beta-PbO2 (P42/mnm), -2% uniaxial strain along [001]; DFT-PBE (remark: without LO-TO splitting); highest-frequency Γ mode without LO–TO splitting: 583 1/cm [lab value: unstrained PbO2 (P42/mnm): highest zone-centre phonon = 653 cm⁻¹ (Raman)]
vanadium tantalum selenide VTaSe4 (No. 65); PET-OMat-S (machine-learned potential) (remark: without LO-TO splitting); highest-frequency Γ mode without LO–TO splitting: 277 1/cm
cadmium mercury sulfide CdHgS2 (No. 115), -2.25% biaxial strain in (001), no Poisson relaxation; MACE-MPA-0 (machine-learned potential) (remark: without LO-TO splitting); highest-frequency Γ mode without LO–TO splitting: 277 1/cm
MgGeO3 (Cm); rigid-ion Morse (force field) (remark: without LO-TO splitting); highest-frequency Γ mode without LO–TO splitting: 917 1/cm [lab value: MgGeO3 (R-3): highest zone-centre phonon = 719 cm⁻¹ (powder, 293 K, Raman spectroscopy)]
yttrium indium aluminum nitride YInAlN3 (No. 99); PET-OMat-S (machine-learned potential) (remark: without LO-TO splitting); highest-frequency Γ mode without LO–TO splitting: 767 1/cm
cubic CsPbF3 (No. 221), biaxial ε∥ = +1%, (001) plane; DFT-PBE (remark: doubtful; without LO-TO splitting); highest-frequency Γ mode without LO–TO splitting: 136 1/cm
aluminum indium phosphide Al3InP4 (No. 215); DFT-PBEsol (remark: without LO-TO splitting); highest-frequency Γ mode without LO–TO splitting: 423 1/cm
Bi2 O2 Se1 (No. 139); MS2 (remark: without LO-TO splitting); highest-frequency Γ mode without LO–TO splitting: 437 1/cm
zirconium hafnium nitride ZrHfN2 (No. 59); PET-OMat-S (machine-learned potential) (remark: without LO-TO splitting); highest-frequency Γ mode without LO–TO splitting: 502 1/cm
mercury zinc sulfide HgZnS2 (No. 160); PET-OMat-S (machine-learned potential) (remark: without LO-TO splitting); highest-frequency Γ mode without LO–TO splitting: 307 1/cm
aluminum chloride AlCl3, free-standing 2D crystal, +1% equibiaxial in-plane strain; DFT-r2SCAN (remark: without LO-TO splitting); highest-frequency Γ mode without LO–TO splitting: 487 1/cm
tin hafnium titanium oxide Sn2HfTiO6 (No. 38); MACE-MPA-0 (machine-learned potential) (remark: without LO-TO splitting); highest-frequency Γ mode without LO–TO splitting: 646 1/cm
cubic SnTe; DFT (LDA) (remark: without LO-TO splitting); highest-frequency Γ mode without LO–TO splitting: 39 1/cm [lab value: zone-centre TO phonon = 3.2 meV (rock salt, 4 K)]
alpha-MoSi2 (I4/mmm), -1.5% biaxial strain in the (110) plane; MACE-MPA-0 (machine-learned potential) (remark: without LO-TO splitting); highest-frequency Γ mode without LO–TO splitting: 403 1/cm [lab value: unstrained MoSi2 (I4/mmm): highest zone-centre phonon = 440 cm⁻¹ (Raman scattering)]
yttrium scandium indium nitride YSc2InN4 (No. 139); DFT-PBE (remark: without LO-TO splitting); highest-frequency Γ mode without LO–TO splitting: 525 1/cm
titanium tantalum carbide TiTa5C6 (No. 164); PET-OMat-S (machine-learned potential) (remark: without LO-TO splitting); highest-frequency Γ mode without LO–TO splitting: 668 1/cm
Au4Ni2Pd3Sb3 (P3m1); MACE-MPA-0 (machine-learned potential) (remark: without LO-TO splitting); highest-frequency Γ mode without LO–TO splitting: 268 1/cm
YGa2N3 (Immm); DFT-PBEsol (remark: without LO-TO splitting); highest-frequency Γ mode without LO–TO splitting: 594 1/cm
cadmium zinc telluride CdZnTe2 (No. 156), at 6 GPa; PET-OMat-S+D3(BJ) (machine-learned potential) (remark: without LO-TO splitting); highest-frequency Γ mode without LO–TO splitting: 213 1/cm
indium gallium aluminum nitride InGa3Al2N6 (No. 115); PET-OMat-S (machine-learned potential) (remark: without LO-TO splitting); highest-frequency Γ mode without LO–TO splitting: 751 1/cm
Na4HgTl3 (P-4m2); PET-OMAD-S (machine-learned potential) (remark: without LO-TO splitting); highest-frequency Γ mode without LO–TO splitting: 176 1/cm
Pt3Zn3Ga2 (Pm); PET-OMat-S (machine-learned potential) (remark: without LO-TO splitting); highest-frequency Γ mode without LO–TO splitting: 211 1/cm
CsLaFeTaO6 (F-43m); PET-OMat-S (machine-learned potential) (remark: without LO-TO splitting); highest-frequency Γ mode without LO–TO splitting: 765 1/cm
Ce1 Sb1 Si2 Ti2 (No. 99); MACE-MPA-0 (machine-learned potential) (remark: without LO-TO splitting); highest-frequency Γ mode without LO–TO splitting: 285 1/cm
hafnium zirconium oxide HfZrO4 (No. 115), biaxial ε∥ = -1.6%, (110) plane; DFT-PBEsol (remark: without LO-TO splitting); highest-frequency Γ mode without LO–TO splitting: 680 1/cm
aluminum yttrium oxide AlYO3 (No. 156), at 6 GPa; PET-OMAD-S+D3(BJ) (machine-learned potential) (remark: without LO-TO splitting); highest-frequency Γ mode without LO–TO splitting: 718 1/cm
indium gallium aluminum antimonide InGaAlSb3 (No. 156); DFT-r2SCAN (remark: without LO-TO splitting); highest-frequency Γ mode without LO–TO splitting: 318 1/cm
rocksalt SrTe, biaxial ε∥ = +3%, (001) plane; DFT-PBE (remark: without LO-TO splitting); highest-frequency Γ mode without LO–TO splitting: 121 1/cm
O1 Se1 Zr1 (No. 198); DFT-PBEsol (remark: without LO-TO splitting); highest-frequency Γ mode without LO–TO splitting: 528 1/cm
B1 GeC, biaxial ε∥ = +3%, (001) plane; DFT-PBEsol (remark: without LO-TO splitting); highest-frequency Γ mode without LO–TO splitting: 372 1/cm
zirconium titanium oxide ZrTi3O8 (No. 21); DFT-PBEsol (remark: without LO-TO splitting); highest-frequency Γ mode without LO–TO splitting: 821 1/cm
intermetallic Li2HgPb (No. 194), cell parameters taken from Li2MgPb; DFT-PBEsol (remark: doubtful: differences from other cells or methods may come from unequal k-meshes, smearings or other settings; without LO-TO splitting); highest-frequency Γ mode without LO–TO splitting: 362 1/cm